Calculated properties

Within DFT (LDA), rhombohedral Cs4RbCuSb2 [R-3m] ([1-100] axis strained uniaxially by +2%) is found to have a theoretical E_gap of 0.27 eV.
Within DFT-HSE06, In5GaP2As4 [P4mm] (at 4.5 GPa) is found to have a theoretical E_gap of 0.00 eV.
rhombohedral Li2CaPbCl6 [R3] ([0001] axis strained uniaxially by +3%) was studied in DFT (LDA), where its theoretical E_gap equals 4.08 eV.
Within HSE06+D3, MoCl6 [P-31m] is found to have a theoretical E_gap of 1.99 eV.
Within DFT-r2SCAN, rhombohedral TiPt2S6 [R-3] is found to have a theoretical E_gap of 1.18 eV.
tetragonal Y8AsP3Sb4 [I4/mmm] was studied in vdW-DF-C09, where its theoretical E_gap equals 0.00 eV.
Within DFT-HSE06, orthorhombic SrCaAsN [Cmcm] is found to have a theoretical E_gap of 0.00 eV.
Within r²SCAN+rVV10, rhombohedral Cd2AlIn3S8 [R-3m] is found to have a theoretical E_gap of 2.07 eV.
tetragonal PtNi2Cu2Al5 [P4mm] was studied in DFT-PBEsol, where its theoretical E_gap equals 0.00 eV.
hexagonal Y2NbCu6 [P6/mmm] was studied in AM05, where its theoretical E_gap equals 0.00 eV.
Within DFT-PBEsol, Sc4PtZnAlGa [R3m] is found to have a theoretical E_gap of 0.00 eV.
BeCdZn2TeSe3 [Pm] was studied in r²SCAN50, where its theoretical E_gap equals 3.87 eV.
Within HISS, orthorhombic ZrSO [Pnma] is found to have a theoretical E_gap of 3.59 eV.
trigonal TiW2S8 [P-3m1] was studied in PBE0, where its theoretical E_gap equals 1.39 eV.
rhombohedral SrB2S4 [R-3] was studied in DD-RSH-CAM, where its theoretical E_gap equals 4.71 eV.
Within DFT-PBEsol, tetragonal Zn3N2 [I4/mmm] is found to have a theoretical E_gap of 0.00 eV. When Zn3N2 (cubic anti-bixbyite, Ia-3) is measured, the optical gap is 1.31 eV (film, optical transmittance and reflectance).
monoclinic H4CrO2Cl2 [C2/m] (UUD spin structure) was studied in DFT-HSE06, where its theoretical E_gap equals 3.84 eV.
Within DSH, hexagonal N [P63/mmc] is found to have a theoretical E_gap of 14.75 eV. In the lab, N2 (Pa-3) shows an optical gap of 8.5 eV (film, 6 K, VUV absorption).
CaGd3Se4 [Cmmm] was studied in WC (remark: not the ground state), where its theoretical E_gap equals 0.00 eV.
tetragonal HfAuAg [I4mm] was studied in HISS, where its theoretical E_gap equals 0.00 eV.
Within DFT-HSE06, Li3Nb2S11 [C2/c] is found to have a theoretical E_gap of 1.96 eV.
Within DFT-HSE06, rhombohedral LiSc4Ir2 [R-3m] is found to have a theoretical E_gap of 0.00 eV.
tetragonal KNaCdSnS4 [I-4] (I-4 atomic arrangement with 100% mixed pairs) was studied in DFT-HSE06, where its theoretical E_gap equals 3.07 eV.
monoclinic Hg2GeSiAs4 [C2] was studied in DFT-r2SCAN, where its theoretical E_gap equals 0.00 eV.
tetragonal Ti5MoRu4 [P4/mmm] (shear strain of +1.5% between the [001] and [110] directions) was studied in DFT-r2SCAN, where its theoretical E_gap equals 0.00 eV.
tetragonal LuScSi [I4/mmm] (biaxial ε_∥ = -1%, (001) plane) was studied in rMS-RPBEl, where its theoretical E_gap equals 0.00 eV.
Within PBEsol+SOC, La2FeIr4Ge3 [P-4m2] (remark: not the ground state) is found to have a theoretical E_gap of 0.00 eV.
Within WC, orthorhombic Ru2PtPdNi4 [Pmm2] is found to have a theoretical E_gap of 0.00 eV.
Within DFT-HSE06, orthorhombic SrCu2O3 [Pmmn] (at 20 GPa) is found to have a theoretical E_gap of 0.00 eV.
Si2Te3 [P-31m] was studied in TM, where its theoretical E_gap equals 0.00 eV. Experimentally, Si2Te3 (hexagonal, P-31c) has a band gap of 1.89 eV.
Ti8PdAuZn2 [I4/mmm] was studied in DFT-HSE06, where its theoretical E_gap equals 0.00 eV.
Within DFT-r2SCAN, monoclinic Mn5B2 [C2/c] ([010] axis strained uniaxially by +1%) is found to have a theoretical E_gap of 0.00 eV.